DFT results

| compound | space group | system | method | remark | result | measured |
|---|---|---|---|---|---|---|
| tetragonal Be2CuGaTe4 | I-42m | Sb substituting for Te, 1 in 16 | GGA-PBEsol | - | substitution energy 1.06 eV | - |
| monoclinic PdAu2Al6 | C2/m | neutral vacant Al site (next to 6 Al, 2 Au and 2 Pd), 45-atom cell | HISS | - | mean density of states in a window of roughly ±0.4 eV centred on E_F 0.283 states/eV per atom | - |
| orthorhombic Ru2PdNi3GeSi2 | Amm2 | - | r²SCAN | - | D_calc 9.148 g/cm3; mean nearest-neighbour distance 2.328 angstrom; lattice parameter a 3.714 angstrom; unit-cell edge length b 10.37 angstrom; lattice parameter c 5.782 angstrom; mean Pd–neighbor distance (11 nearest neighbors) 2.686 angstrom | - |
| TiRh5 | Cmmm | - | vdW-DF3-opt1 | - | mean density of states in a window of roughly ±0.2 eV centred on E_F 1.093 states/eV per atom | - |
| LaCoNiAs2 | Cmme | Ga substituting for As (4-fold site), 1 in 12 | r2SCAN-L | doubtful: it includes the strain energy of another functional's geometry | substitution energy 0.70 eV | - |
| orthorhombic ordered Sr0.75Ca0.25O | Cmmm | P substituting for O (next to 2 Ca and 4 Sr), 1 in 16 | r2SCAN+rVV10 | - | substitution energy 6.52 eV | - |
| tetragonal SrInP | P4/nmm | (110) slab, 9.1 Å film | vdW-DF-C09 | doubtful: it includes the strain energy of another functional's geometry | specific surface energy 0.60 J/m^2 | - |
| trigonal TaSn3S7Se | P3m1 | Nb substituting for Ta, 1 in 4 | r2SCAN+D3(BJ) | - | substitution energy -0.07 eV | - |
| Y2CF2 | - | (11-20) film, about 7 Å thick (on the ordered crystal's own axes), with Sc for the outermost Y | HSE | - | calculated E_gap 2.52 eV | - |
| tetragonal MgScHf | P4/nmm | (100) slab, 9.5 Å film | BEEF-vdW | - | calculated E_gap 0.00 eV | - |
| tetragonal SrCaTi2N4 | P4mm | - | TPSSh | - | calculated largest spacing between adjacent energy levels near the Fermi level 1.583 eV; calculated HOMO-LUMO gap 1.583 eV | - |
| Cs2PdSb2 | Cmcm | (010) surface, 22.6 Å film | LAK | - | conduction band minimum below the vacuum level 1.39 eV | - |
| CsMnBr3 | P63/mmc | - | SevenNet-l3i5 (machine-learned potential) | not the ground state | cell volume per atom 35.0 A^3/atom | volume = 32.76 Å³/atom (diffraction) |
| tetragonal ScRu4Sn6 | I-42m | - | HSE | doubtful: it includes the strain energy of another functional's geometry | heat of formation -0.35 eV atom⁻¹ | - |
| orthorhombic VW2GeSi5 | Fmm2 | (010) slab, 20.4 Å film | optB86b-vdW | - | mean density of states in a window of roughly ±0.2 eV centred on E_F 0.472 states/eV per atom | - |
| monoclinic V2CdBr6 | C2/m | - | r2SCAN+D3(BJ)-ATM | not the ground state | cell volume per atom 27.0 A^3/atom | - |
| double perovskite Ca2CoTeO6 | - | (010) slab, 8.4 Å film | HSE | - | E_vac − E_VBM 6.40 eV | - |
| TlTaF6 | Fm-3m | (110) surface, 10.0 Å film | HISS | - | calculated E_g^dir 6.278 eV | - |
| orthorhombic ordered HgSe0.5Te0.5 | Pmn2_1 | (110) slab, 12.0 Å film | mBEEF | doubtful: the cells may differ in a second way, such as a distortion that only some of them made, so their differences needn't come from the stated change | conduction band minimum below the vacuum level 4.43 eV | - |
| monoclinic Na2ZnPH | P2_1/m | (100) slab, 12.0 Å film | r²SCAN | - | specific surface energy 0.31 J/m^2 | - |
| monoclinic Tl3SeF | P2_1/m | (010) slab, 8.5 Å film | AM05 | doubtful: it includes the strain energy of another functional's geometry | specific surface energy 0.11 J/m^2 | - |
| Zr3PdAu2Zn3 | P-62m | - | MACE-MPA-0 (machine-learned potential) | without LO-TO splitting | top zone-centre optical mode 183 1/cm | - |
| orthorhombic Ta5Pd | Cmmm | (100) slab, 9.2 Å film | r²SCAN | - | specific surface energy 2.41 J/m^2 | - |
| ReOF2 | - | neutral vacant Re site in a sheet, 32-atom cell | HSE | - | calculated largest spacing between adjacent energy levels near the Fermi level 0.444 eV | - |